With ωB97M-V without VV10//ωB97X-D3(BJ), we obtain for gaseous HfF(NMe2)3 (name: tris(dimethylamido)fluorohafnium) (remark: not checked against measurements) a mean electronic polarisability at zero frequency of 21.7 Å^3.

Calculations on the Al + Ga system (two neutral atoms in free space) (lowest electronic state found, head-on collision, by centre-of-mass energy) with scalar-relativistic CCSD(T) (remark: not checked against measurements) yield a distance of closest approach at 1 eV of 1.857 Å, a distance of closest approach at 3 eV of 1.717 Å, a distance of closest approach at 10 eV of 1.472 Å, a distance of closest approach at 30 eV of 1.186 Å, a distance of closest approach at 100 eV of 0.898 Å and a distance of closest approach at 300 eV of 0.684 Å.

With B2GP-PLYP-D3(BJ)//ωB97X-D3(BJ), we obtain for the dipolar dissociation (DD) channel e⁻ + SiClBr<sub>2</sub>I → Cl⁻ + [SiBr<sub>2</sub>I]⁺ + e⁻ (gas phase) (remark: not checked against measurements) a thermodynamic threshold energy at 0 K of 8.26 eV.

With DFT (r2SCAN), we obtain for NiRhAs in #129 a lattice parameter along the a axis of 3.584 Å and a c of 6.109 Å. Experiment gives it a = 3.565, c = 6.161 Å (diffraction).

Calculations on the reaction SiHBr2* → SiHBr* + Br* on Si-terminated TiSi(210) (axes b < c < a) with optB88-vdW//rev-vdW-DF2 (remark: not checked against measurements) yield a reaction energy for separately adsorbed reactants and products of -0.09 eV.

Calculations on the gas-phase DEA reaction e⁻ + SbO → Sb⁻ + O with ωB97M-V//ωB97X-D3(BJ) (remark: not checked against measurements) yield a thermodynamic threshold energy at 0 K of 3.03 eV.

With transition-state theory on rev-vdW-DF2//r²SCAN+rVV10, we obtain for the reaction MoOCl4 → MoOCl3* + Cl* on hydroxylated m-ZrO<sub>2</sub>(-111) with 4.5 bridging OH/nm² (1.33 nm² cell, gas at 10 Pa) (remark: this method missed its lab check on sticking probabilities; includes a rearrangement of the surface; with estimated vibrations) a common logarithm of the forward reaction rate coefficient (per second, from the adsorbed state) at 250 °C of 6.2.

With r²SCAN+rVV10, we obtain for acetylacetone (enol) adsorbed on hydroxylated α-Al2O3(0001), with 15.3 bridging OH per nm² (coverage 0.73 per nm², intact) a surface distortion energy of 0.05 eV, an adsorbate deformation energy of 0.01 eV, an interaction energy of the deformed adsorbate and surface of -0.90 eV and a nonlocal correlation contribution to the adsorption energy (dispersion) of -0.40 eV.

Calculations on the (C<sub>N</sub>–Al<sub>Si</sub>) defect complex in β-trisilicon tetranitride (charge +1, spin 1/2, on the N site with 3 Si at a mean 1.73 Å, about C1 symmetry, nucleus: Si with 4 N at 1.67 to 1.96 Å, 2.86 Å from the atom with the most spin) with hybrid DFT (HSE06) yield an atomic spin population (Voronoi partitioning) of 0.018 electrons, a site-projected net spin of s character (PAW sphere) of 0.003 electrons, a p contribution to the site's PAW-sphere spin magnetisation of 0.010 electrons and a d-orbital spin population in the atom's PAW sphere of 0.001 electrons.

Calculations on gaseous Mo(NtBu)2(NMe2) (name: bis(tert-butylimido)(dimethylamido)molybdenum) with PBE0-D3(BJ)//ωB97X-D3(BJ) (remark: not checked against measurements) yield a vertical ionization energy of 6.76 eV, a first adiabatic ionization energy of 6.28 eV, an EA (vertical) of 0.76 eV, an electron affinity E(optimized neutral) − E(optimized anion) of 0.99 eV and a VDE (anion) of 0.98 eV.

Calculations on N on Al's site in wurtzite AlN in P63mc (in its lowest form at each charge) with hybrid DFT (HSE06) (remark: not checked against measurements) yield a ΔE^f (q = 0, hydrostatic, ΔV/V<sub>0</sub> = -1.5%) of -126 meV, a ΔE^f (q = 0, hydrostatic, ΔV/V<sub>0</sub> = +1.5%) of 115 meV, a ΔE<sub>form</sub> (-2% biaxial strain, (001) plane, q = 0) of -169 meV, a ΔE<sub>form</sub> (+2% biaxial strain, (001) plane, q = 0) of 76 meV, a ΔE<sub>form</sub> (-1% strain, uniaxial stress ∥ [100], q = 0, most stable orientation) of -122 meV and a ΔE<sub>form</sub> (+1% strain, uniaxial stress ∥ [100], q = 0, most stable orientation) of -31 meV.

Calculations on the reaction MoCl5 → MoCl4* + Cl* at a full inhibitor layer of pyridine (bound by pyridine → pyridine*; 2.5 per nm²) on clean (0001) surface of ruthenium (1.57 nm² cell, gas at 10 Pa) with transition-state theory on optB88-vdW//r²SCAN+rVV10 (remark: not checked against measurements; includes a rearrangement of the surface; the inhibitors move aside, over an unknown barrier; with estimated vibrations) yield a base-10 logarithm of the reverse rate coefficient in s⁻¹ at 400 °C of 10.3 and a log10 of the reaction probability per impingement at T = 400 °C of 0.0.

With PBE0-D3(BJ)//ωB97X-D3(BJ), we obtain for the electron-attachment-induced cleavage of vapor-phase AuBr<sub>2</sub> into neutral AuBr and the atomic bromine anion (remark: not checked against measurements; includes a large, rough spin-orbit shift) a thermodynamic threshold energy at 0 K of -0.92 eV.

Calculations on single rhodium atom on free-standing graphene with a four-atom vacancy centred on one C with its three neighbours, its 6 edge atoms each bonded to one H with r²SCAN+rVV10 (remark: this method missed its lab check; a lower state that displaces an atom of the sheet isn't counted) yield an E<sub>b</sub> at the lowest-energy site, relative to the free atom (positive = bound) of 2.88 eV, an energy relative to bulk Rh at its deepest site of 2.91 eV and an energy relative to an adatom on the pristine sheet at its deepest site of -1.48 eV.

Calculations on the gas-phase dissociative electron attachment e⁻ + Ta(NtBu)(NH2) → Ta(NH2) + NtBu⁻ with r²SCAN-D4//ωB97X-D3(BJ) (remark: not checked against measurements) yield a thermodynamic threshold energy at 0 K of 5.47 eV.

With PW6B95-D3(BJ)//ωB97X-D3(BJ), we obtain for the gas-phase reaction Ru(chd)(CO)2 + Si(NH2)4 → RuH(NHSi(NH2)3)(chd)(CO)2 (second reactant: a molecular model of an amino group; surface modeled: silicon nitride; chd: 1,3-cyclohexadiene) (remark: not checked against measurements) a ΔH‡(298 K) relative to separated reactants on the singlet surface of 90.0 kJ mol⁻¹.

Calculations on gaseous Ir(EtCp)⁺ (doublet, cation of: (ethylcyclopentadienyl)iridium) with ωB97X-D3(BJ) yield a center-to-ligand d<sub>min</sub>(Ir–C) of 2.105 Å and a longest Ir–C distance from the central atom to a ligand of 2.186 Å.

Calculations on the reaction CH2CHCH2* → CH2CH* + CH2* on Si-terminated NiSi2(111) with optB88-vdW//rev-vdW-DF2 (remark: not checked against measurements) yield a reaction energy for separately adsorbed reactants and products of 0.77 eV.

With HSE06 + transition-state theory with a kT/h prefactor, we obtain for missing O atom near the interface of amorphous HfO<sub>2</sub> with amorphous InGaZn<sub>4</sub>O<sub>7</sub> (5.5 Å into the amorphous HfO2 from interface 2, total charge +1, reaction: H in the O vacancy → the vacancy + H on a nearby anion) (remark: one path at one site in one model; may include a change elsewhere in the stack; not checked against measurements) a log10 of the forward rate constant (s⁻¹) from the ZPE-corrected barrier at 125 °C of -20.1 and a log10 of the forward rate constant (s⁻¹) from the ZPE-corrected barrier at 400 °C of -6.4.

With r²SCAN-D4/SMD//B3LYP-D4, we obtain for the aqueous reaction Si(CH3)3(OSi(OH)3) + H2O → Si(OH)(CH3)3 + Si(OH)4 (undissociated molecules at 1 mol/L in pure water, no explicit solvent) (remark: checked against only a few measurements) a Gibbs free energy change for the reaction at 25 °C of 4.5 kJ mol⁻¹.

Calculations on an O atom (bonded to 2 In and 1 Zn; 2.67 Å from the defect) at an O vacancy holding one H (charge -1; as H on metal; the missing O was bonded to 4 In; nearest metals In at 1.9 Å, In at 2.0 Å, In at 2.3 Å, In at 2.3 Å and Ga at 3.5 Å) in amorphous In-Ga-Zn-O (In:Ga:Zn = 3:1:2) with DFT (r2SCAN) (remark: not checked against measurements; a learned potential made the glass; metals trap two of the electrons, and in HSE06 such forms are almost never as stable as charge +1; without the cell's charged background, about 0.2 eV higher per unit of positive charge; with the core hole its sign may differ) yield an initial-state O 1s core-level shift (CLS) from the mean O binding energy in the defect-free film of -0.40 eV and an initial-state O 1s core-level shift (CLS) from the same atom's binding energy in the pristine structure of -0.51 eV.

Calculations on an isolated pair of neutral Zn and Ag atoms (lowest electronic state found, head-on collision, by centre-of-mass energy) with scalar-relativistic Hartree-Fock (remark: not checked against measurements) yield a distance of closest approach at 1000 eV of 0.619 Å and a distance of closest approach at 3000 eV of 0.4487 Å.

With hybrid DFT (HSE06), we obtain for the Ag<sub>Ga</sub> defect in gallium mononitride (in its lowest form at each charge) (remark: not checked against measurements) a charge-state transition level (0/-1) referenced to the VBM of 1.28 eV, a shift per unit pressure of the (0/-1) defect level measured from the valence band edge, E<sub>T</sub> − E<sub>V</sub> of 4 meV/GPa and a pressure coefficient of E<sub>C</sub> − ε(0/-1) of 34 meV/GPa.

With ωB97X-D3(BJ), we obtain for gaseous ZnMe(SiH3)⁺ (doublet, cation of: methyl(silyl)zinc) a Hirshfeld charge on Zn of 0.55 e, a Hirshfeld charge of the methyl ligand of 0.12 e, a Hirshfeld charge on SiH3 of 0.33 e, a Zn Hirshfeld spin population of 0.14, a Hirshfeld spin population on CH₃ of 0.42 and a Hirshfeld spin population of the silyl group of 0.44.

With r²SCAN-D4//ωB97X-D3(BJ), we obtain for the gas-phase oxidative addition RhCp(CO) + CH3OH → RhH(CH3O)Cp(CO) (remark: the same calculation in ωB97M-V missed its lab check on activation energies) a ΔH‡(298 K) relative to separated reactants on the singlet surface of -28.3 kJ mol⁻¹.

With transition-state theory on r²SCAN-D4//PBE0-D3(BJ) with Lindemann falloff, we obtain for the gas-phase reaction Al(CH3)2Cp → Al(CH3) + cyclo[CH(CH3)CHCHCHCH] (remark: the same calculation in ωB97M-V missed its lab check on main-group rates) a log10 k (s⁻¹) at 300 °C in 100 Pa N<sub>2</sub> of -15.1.

Calculations on the reaction HfCp2Cl2 → HfC10H10Cl* + Cl* (HfCp2Cl2 = dichlorobis(cyclopentadienyl)hafnium) on non-crystalline Ta<sub>2</sub>O<sub>5</sub> with 4.7 surface OH groups per square nanometer (1.27 nm² cell, gas at 10 Pa) with transition-state theory on optB88-vdW//r²SCAN+rVV10 (remark: r2SCAN+rVV10 missed its lab check on sticking probabilities; one patch of a glass that a learned potential made; other bonds change too; the product can fall back, so it assumes a further step that takes 1 s; the slab has a lower form; with estimated vibrations) yield a lg(r<sub>net</sub> / s⁻¹) per site, competing pathways excluded, T = 150 °C of 1.4, a lg(r<sub>net</sub> / s⁻¹) per site, competing pathways excluded, T = 250 °C of 0.8, a lg(r<sub>net</sub> / s⁻¹) per site, competing pathways excluded, T = 350 °C of -1.5 and a lg(r<sub>net</sub> / s⁻¹) per site, competing pathways excluded, T = 450 °C of -3.3.

Calculations on a free-standing (001) film of 4 cation layers cut from polar orthorhombic (Pca21) HfO2 (polar axis c, with 2 H2O taken up on each face and 1 × (H⁺ taken off on the positive face and H⁺ added on the negative face) per 26 Å² cell) with HSE06 on r²SCAN+rVV10 geometries (remark: not checked against measurements; sensitive to the arrangement of H; the k-mesh can miss a band edge) yield a depth of the bulk conduction band minimum below the vacuum level of the positive polar face of 0.68 eV and an electron affinity (EA) based on the bulk conduction band edge, on the face with negative polarisation charge of 0.04 eV.

With DFT (r2SCAN), we obtain for a Ga atom (bonded to 4 O; 2.30 Å from the defect) at an O vacancy holding two H (charge +2; as one H on metal and a hydroxyl; the missing O was bonded to 2 In and 2 Zn; nearest metals Zn at 1.8 Å, In at 2.1 Å, In at 2.4 Å, Zn at 3.0 Å and Ga at 3.4 Å) in amorphous In-Ga-Zn-O (In:Ga:Zn = 1:1:2) (remark: such values missed their lab check; a learned potential made the glass) a gallium-71 quadrupolar coupling C_Q of 10.4 MHz and an EFG asymmetry parameter η of 0.36.

Calculations on an O atom (bonded to 2 Ga and 1 Zn; 2.71 Å from the defect) at an O vacancy holding two H (charge 0; as two H on metals; the missing O was bonded to 2 Ga and 1 Zn; nearest metals Ga at 1.7 Å, Ga at 1.9 Å, Zn at 3.4 Å, In at 3.9 Å and Ga at 4.1 Å) in low-density a-InGaZnO<sub>4</sub> (ρ = 5.24 g/cm³) with DFT (r2SCAN) (remark: not checked against measurements; a learned potential made the glass; with the core hole its sign may differ) yield an initial-state O 1s core-level shift (CLS) from the mean O binding energy in the defect-free film of 0.24 eV and an initial-state O 1s core-level shift (CLS) from the same atom's binding energy in the pristine structure of 0.14 eV.

Calculations on Cl atom elimination from TiOCl upon gas-phase electron capture to leave the TiO⁻ anion with B2GP-PLYP-D3(BJ)//ωB97X-D3(BJ) (remark: not checked against measurements) yield a thermodynamic threshold energy at 0 K of 3.48 eV.

Calculations on SiH<sub>3</sub> overlayer on Rh(211) (1.07 nm² cell) with optB88-vdW//rev-vdW-DF2 yield an average formation energy per adsorbate at a coverage of 2.8 nm⁻², relative to gas-phase SiH<sub>4</sub> and H<sub>2</sub> of -2.54 eV.